Simulation summary

compound  symmetry  case  theory  calculated lowest direct band-gap energy E_dir [eV]  observed
wurtzite GaP  P63mc  (11-20) surface, 7.8 Å film  HSE06@PBE  2.654  GaP (wurtzite, P63mc): band gap 2.13 eV (nanostructure, 4 K)
(001) α-cristobalite-like CO2 surface  -  d_slab = 9.9 Å  HSE06  7.814  -